First-principles data

## Ba2ZnO3 (C2/c), As substituting for O (site 1 of 4), 1 in 12
HSE06 results
remark: doubtful: the run may have ended in a false, metastable or unconverged electronic or spin state
calculated maximum gap around the Fermi energy: 1.800 eV
net spin magnetisation per cell: 0.000 μB
maximum site-projected spin moment: 0.000 μB

## HfS$_{6}$Se$_{2}$Sn$_{3}$ (C2/m)
DD-r2SCANH results
calculated maximum gap around the Fermi energy: 1.420 eV
calculated highest occupied to lowest unoccupied eigenvalue gap: 1.420 eV

## S$_{2}$Sn (Fd-3m)
HSE12s results
calculated maximum gap around the Fermi energy: 2.192 eV
calculated highest occupied to lowest unoccupied eigenvalue gap: 2.192 eV
experimental value: S2Sn (P-3m1): band gap 2.1 eV (n-type)

## ordered MgS$_{0.25}$Te$_{0.75}$ (Pmn2$_{1}$), selenium substituting for sulfur (Se$_{S}$), 1 in 4
r²SCAN results
calculated maximum gap around the Fermi energy: 3.081 eV
calculated highest occupied to lowest unoccupied eigenvalue gap: 3.081 eV

## BaF$_{4}$Mg (Cmc2$_{1}$), copper substituting for magnesium (Cu$_{Mg}$), 1 in 4
MS-PBEl results
remark: doubtful
calculated maximum gap around the Fermi energy: 3.735 eV
experimental value: undoped BaF4Mg (Cmc21): optical gap 9.5 eV (absorption onset from transmission and excitation spectra)

## Cs4AgI3 (Cmmm)
r2SCANh results
calculated maximum gap around the Fermi energy: 2.857 eV
calculated highest occupied to lowest unoccupied eigenvalue gap: 2.857 eV

## Sc3In2AlN6 (Amm2), Pb substituting for In (site 2 of 2), 25% Pb
PBEsol results
calculated maximum gap around the Fermi energy: 0.827 eV
calculated highest occupied to lowest unoccupied eigenvalue gap: 0.000 eV

## Lu3TaO7 (C2221), Pb substituting for Lu (7-fold site), 1 in 12
HSE06 results
calculated maximum gap around the Fermi energy: 2.338 eV
calculated highest occupied to lowest unoccupied eigenvalue gap: 1.196 eV
net spin magnetisation per cell: 1 μB
maximum site-projected spin moment: 0.226 μB

## Mg2BiAsO6 (Cmcm), P substituting for O (3-fold site), 8.33% P
BEEF-vdW results
remark: doubtful: the k-mesh, or the interpolation on it, may be too coarse
calculated maximum gap around the Fermi energy: 1.488 eV
calculated highest occupied to lowest unoccupied eigenvalue gap: 0.000 eV

## Br$_{2}$Cl$_{4}$Cs$_{2}$Te (I4/mmm), neutral cesium-site vacancy (V$_{Cs}$), 36-atom cell
HSE06 results
remark: doubtful: the cell, or its vacuum, may be too small for this result
calculated maximum gap around the Fermi energy: 2.727 eV

## Mg2Zn2S3Se (Pm), P substituting for S (site 1 of 3), 1 in 12
HSE06 results
calculated maximum gap around the Fermi energy: 2.122 eV
calculated highest occupied to lowest unoccupied eigenvalue gap: 0.963 eV
net spin magnetisation per cell: 1 μB
maximum site-projected spin moment: 0.408 μB

## tetragonal O$_{4}$TiZn$_{2}$, copper substituting for zinc (Cu$_{Zn}$) (6-fold site), 1 in 8
PBEsol results
remark: doubtful
calculated maximum gap around the Fermi energy: 0.805 eV
experimental value: undoped O4TiZn2 (cubic inverse spinel, Fd-3m): optical gap 3.56 eV (direct Tauc plot, phase assigned within multiphase powder, diffuse reflectance Tauc plot)

## Pb$_{3}$SrTe$_{4}$ (Cmmm)
HSE06 results
calculated maximum gap around the Fermi energy: 1.444 eV
calculated highest occupied to lowest unoccupied eigenvalue gap: 1.444 eV

## CaF$_{2}$ (Fm-3m), niobium substituting for calcium (Nb$_{Ca}$), 5% Nb
HSE06 results
remark: doubtful: the cells may differ in a second way, such as a distortion that only some of them made, so their differences needn't come from the stated change
calculated maximum gap around the Fermi energy: 6.106 eV
calculated highest occupied to lowest unoccupied eigenvalue gap: 1.715 eV
experimental value: undoped CaF2 (Fm-3m): band gap 12.0 eV (298 K)

## CrF$_{6}$MgRb (P312)
mBEEF results
calculated maximum gap around the Fermi energy: 3.580 eV
calculated highest occupied to lowest unoccupied eigenvalue gap: 3.580 eV

## GeS$_{7}$Sb$_{4}$ (P2$_{1}$/m)
mBEEF results
calculated maximum gap around the Fermi energy: 1.305 eV
calculated highest occupied to lowest unoccupied eigenvalue gap: 1.305 eV

## AgScSrTe$_{3}$ (P2$_{1}$/m), cadmium substituting for silver (Cd$_{Ag}$), 1 in 4
r²SCAN results
calculated maximum gap around the Fermi energy: 0.833 eV
calculated highest occupied to lowest unoccupied eigenvalue gap: 0.000 eV

## FeSb$_{4}$ (C2)
HSE06 results
calculated maximum gap around the Fermi energy: 0.965 eV
calculated highest occupied to lowest unoccupied eigenvalue gap: 0.965 eV

## KCu3Se2 (C2/m), neutral Se vacancy (4-fold site), 36-atom cell
SCAN+rVV10 results
calculated maximum gap around the Fermi energy: 0.882 eV
calculated highest occupied to lowest unoccupied eigenvalue gap: 0.882 eV

## zinc-blende ZnSe (F-43m), C substituting for Zn, 1 in 16
r²SCAN results
calculated maximum gap around the Fermi energy: 1.519 eV
calculated highest occupied to lowest unoccupied eigenvalue gap: 1.519 eV
experimental value: undoped ZnSe (F-43m): band gap 2.67 eV (300 K, direct)

## Zn5Se4Te (Imm2), neutral Li interstitial, 30-atom cell
HSE06 results
calculated maximum gap around the Fermi energy: 1.904 eV
calculated highest occupied to lowest unoccupied eigenvalue gap: 0.000 eV

## N$_{2}$OZr$_{2}$ (I4/mmm)
TASK results
calculated maximum gap around the Fermi energy: 2.471 eV
calculated highest occupied to lowest unoccupied eigenvalue gap: 2.471 eV

## ordered Mg$_{0.75}$Hg$_{0.25}$Se (Pmn2$_{1}$), bismuth substituting for mercury (Bi$_{Hg}$), 1 in 4
MGGAC results
calculated maximum gap around the Fermi energy: 1.484 eV
calculated highest occupied to lowest unoccupied eigenvalue gap: 0.915 eV

## AlAs$_{2}$Ga$_{2}$P (Imm2), lead substituting for gallium (Pb$_{Ga}$) (next to 2 As and 2 P), under -1% of biaxial strain in the (010) plane ({100} on the underlying tetragonal axes), 10% Pb
vdW-DF-cx results
calculated maximum gap around the Fermi energy: 0.740 eV
calculated highest occupied to lowest unoccupied eigenvalue gap: 0.000 eV

## GaIn$_{7}$S$_{3}$Se$_{5}$ (P3m1)
DD-r2SCANH results
calculated maximum gap around the Fermi energy: 1.470 eV
calculated highest occupied to lowest unoccupied eigenvalue gap: 1.470 eV

## AgCu2PS4 (Pmn21), Sn substituting for Cu, 1 in 8
HSE06 results
remark: doubtful
calculated maximum gap around the Fermi energy: 0.739 eV

## P$_{2}$SrZn$_{2}$ (I4/mmm)
HSE06 results
calculated maximum gap around the Fermi energy: 0.932 eV
calculated highest occupied to lowest unoccupied eigenvalue gap: 0.932 eV
experimental value: P2SrZn2 (P-3m1): optical gap 1.7 eV (an indirect gap, at an unstated temperature, from a diffuse-reflectance Tauc plot, on a powder)

## AgF$_{12}$Nb$_{2}$, 2D sheet
HSE03+SOC results
calculated maximum gap around the Fermi energy: 4.520 eV
calculated highest occupied to lowest unoccupied eigenvalue gap: 0.000 eV

## Al$_{3}$As$_{2}$InP$_{2}$ (P1), silicon substituting for phosphorus (Si$_{P}$) (next to 3 Al and 1 In), 1 in 12
PBEsol+D3(BJ) results
calculated maximum gap around the Fermi energy: 0.940 eV
calculated highest occupied to lowest unoccupied eigenvalue gap: 0.000 eV

## Ca2CrTaO6 (C2/m), neutral Ca vacancy, 40-atom cell
WC results
remark: not the ground state
calculated maximum gap around the Fermi energy: 0.967 eV
calculated highest occupied to lowest unoccupied eigenvalue gap: 0.000 eV

## LaNi$_{2}$O$_{4}$ (I4$_{1}$/a), neutral oxygen-site vacancy (V$_{O}$), 28-atom cell
HSE06 results
calculated maximum gap around the Fermi energy: 1.380 eV
calculated highest occupied to lowest unoccupied eigenvalue gap: 1.380 eV
net spin magnetisation per cell: 4 μB
maximum site-projected spin moment: 1.553 μB

## Ga$_{2}$Te$_{5}$ (I4/m), niobium substituting for gallium (Nb$_{Ga}$), 12.5% Nb
DD-r2SCANH results
calculated maximum gap around the Fermi energy: 0.872 eV
calculated highest occupied to lowest unoccupied eigenvalue gap: 0.872 eV
net spin magnetisation per cell: 2 μB
maximum site-projected spin moment: 1.403 μB
experimental value: Ga2Te5 (I4/m): smallest direct gap 1.36 eV (film, optical absorption corrected for scattering)